Crystal & Symmetry & Case & Functional & Remark & Result & measured \\
\hline
AgBiS2 & R-3m & neutral missing Bi atom, 28-atom host supercell & DFT-PBEsol & - & theoretical widest gap near the Fermi level 0.802 eV; theoretical gap between filled and empty levels 0.000 eV & undoped AgBiS2 (alloy, Fm-3m): band gap 0.98 eV (295 K, UV-Vis-NIR absorption) \\
GeSiO4 & C222_1 & neutral missing O atom (site 1 of 2), 24-atom host supercell & DFT-PBE & - & theoretical widest gap near the Fermi level 4.323 eV; theoretical gap between filled and empty levels 4.323 eV & - \\
wurtzite AlN & P63mc & Zn substituting for Al, 1 in 24 & vdW-DF-cx & - & theoretical widest gap near the Fermi level 3.917 eV; theoretical gap between filled and empty levels 0.000 eV & undoped AlN (2H, P63mc): band gap 6.2 eV (direct) \\
NaLiNb2O6 & R3 & Mn-on-Li substitution, sublattice concentration 1/4 & LDA+U & doubtful: the moment doesn't fit the electron count, so bands are partly filled on this k-mesh & theoretical widest gap near the Fermi level 1.839 eV; theoretical gap between filled and empty levels 0.000 eV & - \\
B6P & R-3m & neutral missing B atom (next to 5 B and 1 P), 28-atom host supercell & WC & - & theoretical widest gap near the Fermi level 0.591 eV; theoretical gap between filled and empty levels 0.000 eV & undoped B6P (R-3m): band gap 3.3 eV (300 K, indirect) \\
SnGeSiN4 & Pm & vanadium-on-Sn substitution (site 1 of 2), sublattice concentration 1/4 & DFT-r2SCAN & - & theoretical widest gap near the Fermi level 1.202 eV; theoretical gap between filled and empty levels 0.602 eV & - \\
ZrSiC2 & P3m1 & Ta-on-Zr substitution (site 1 of 2), sublattice concentration 1/8 & DFT-PBE & - & theoretical widest gap near the Fermi level 0.609 eV; theoretical gap between filled and empty levels 0.000 eV & - \\
Mg2CdZn3O6 & P3m1 & - & r²SCANh & - & theoretical widest gap near the Fermi level 1.771 eV; theoretical gap between filled and empty levels 1.771 eV & - \\
SnGe3Si2N8 & Pm & - & DFT-HSE06 & - & theoretical widest gap near the Fermi level 3.727 eV; theoretical gap between filled and empty levels 3.727 eV & - \\
GeSi2N4 & Pm & Bi substituting for Ge (site 2 of 2), 12.5% Bi & HSE06@PBE & - & theoretical widest gap near the Fermi level 1.886 eV; theoretical gap between filled and empty levels 1.273 eV; net spin moment of the cell 1 μB; largest spin moment on one atom 0.145 μB & - \\
Mg2ZnO3 & P-6m2 & - & DFT-HSE06 & - & theoretical widest gap near the Fermi level 3.646 eV; theoretical gap between filled and empty levels 3.646 eV & - \\
SnGeSSe & Pm & neutral Se-on-S antisite (next to 3 Sn), 32-atom cell & revTPSS & - & theoretical widest gap near the Fermi level 0.555 eV; theoretical gap between filled and empty levels 0.555 eV & - \\
Li2FeCoO4 & R-3m & - & PBEsol0 & doubtful & theoretical widest gap near the Fermi level 4.304 eV & - \\
Ge5Si9 & R3m & - & AM05 & - & theoretical widest gap near the Fermi level 0.531 eV; theoretical gap between filled and empty levels 0.531 eV & - \\
Ge3Si3N8 & P-6 & In-on-Si substitution, sublattice concentration 1/6 & DFT-PBEsol & - & theoretical widest gap near the Fermi level 2.732 eV; theoretical gap between filled and empty levels 0.000 eV & - \\
Sc3InN4 & Cmmm & - & r²SCANh & - & theoretical widest gap near the Fermi level 1.791 eV; theoretical gap between filled and empty levels 1.791 eV & - \\
Ge2SiN4 & Pm & Sb-on-Si substitution (site 1 of 2), 25% Sb doping & LAK & - & theoretical widest gap near the Fermi level 2.087 eV; theoretical gap between filled and empty levels 0.000 eV & - \\
HfWO5 & Pmma & neutral Hf-on-W antisite, 28-atom cell & vdW-DF2 & - & theoretical widest gap near the Fermi level 1.327 eV; theoretical gap between filled and empty levels 0.000 eV & - \\
HfZrO4 & I4_1/a & neutral Zr antisite on the Hf site, 24-atom host supercell & DFT (LDA) & - & theoretical widest gap near the Fermi level 4.130 eV; theoretical gap between filled and empty levels 4.130 eV & - \\
MgCdSSe & P3m1 & In substituting for Cd, 1 in 9 & DFT-PBE & - & theoretical widest gap near the Fermi level 1.481 eV; theoretical gap between filled and empty levels 0.000 eV & - \\
WMoS3Se & P3m1 & Re substituting for Mo, 1 in 4 & GFN1-xTB (tight binding) & doubtful: it relaxed to a cell whose proportions differ from the given one's by over 8% & theoretical widest gap near the Fermi level 0.289 eV; theoretical gap between filled and empty levels 0.000 eV & - \\
Cs4Au6S5 & P31m & Ba-on-Cs substitution (15-fold site), 12.5% Ba doping & PBE+D3(BJ) & - & theoretical widest gap near the Fermi level 2.252 eV; theoretical gap between filled and empty levels 0.000 eV & - \\
Cs3RbBr2I2 & R-3m & neutral missing I atom, 32-atom host supercell & PBE0 & - & theoretical widest gap near the Fermi level 4.032 eV; theoretical gap between filled and empty levels 0.994 eV; net spin moment of the cell 1 μB; largest spin moment on one atom 0.018 μB & - \\
HfSn2GeO8 & Imm2 & - & HSE06@PBE & - & theoretical widest gap near the Fermi level 3.502 eV; theoretical gap between filled and empty levels 3.502 eV & - \\
Mg2CdZnO4 & P4mm & neutral Mg-on-Cd antisite, 32-atom cell & PBE0@PBE & - & theoretical widest gap near the Fermi level 2.492 eV; theoretical gap between filled and empty levels 2.492 eV & - \\
Al2PSb & P3m1 & - & DFT-r2SCAN & - & theoretical widest gap near the Fermi level 0.693 eV; theoretical gap between filled and empty levels 0.693 eV & - \\
α-PbO2-type GeO2 & - & - & HSE06@PBE & - & theoretical widest gap near the Fermi level 3.626 eV; theoretical gap between filled and empty levels 3.626 eV & GeO2 (rutile, P42/mnm): band gap 4.68 eV \\
C & Fd-3m & substitutional P impurity, sublattice concentration 1/54 & DFT-HSE06 & - & theoretical widest gap near the Fermi level 4.723 eV; theoretical gap between filled and empty levels 0.000 eV & undoped C (diamond, Fd-3m): band gap 5.47 eV (300 K) \\
Cu2InAlO4 & P-3m1 & Pb substituting for Al, 1 in 4 & HSE06+D3(BJ) & doubtful: the moment doesn't fit the electron count, so bands are partly filled on this k-mesh & theoretical widest gap near the Fermi level 0.242 eV; theoretical gap between filled and empty levels 0.000 eV; net spin moment of the cell 0.772 μB; largest spin moment on one atom 0.201 μB & - \\
InGa3Se4 & P3m1 & -1% biaxial strain in the (0001) plane & r²SCAN+D3(BJ) & - & theoretical widest gap near the Fermi level 1.296 eV; theoretical gap between filled and empty levels 1.296 eV & - \\
Ge2ZrTiO8 & C222 & neutral O vacancy (next to 2 Ge, 2 O and 1 Ti), 36-atom cell & DFT-HSE06 & - & theoretical widest gap near the Fermi level 2.713 eV; theoretical gap between filled and empty levels 2.713 eV & - \\
MgZn2O3 & P3m1 & neutral H interstitial, 36-atom host supercell & DFT-PBE & - & theoretical widest gap near the Fermi level 1.160 eV; theoretical gap between filled and empty levels 0.000 eV & MgZn2O3 (alloy, P63mc): band gap 3.99 eV (film, optical transmission) \\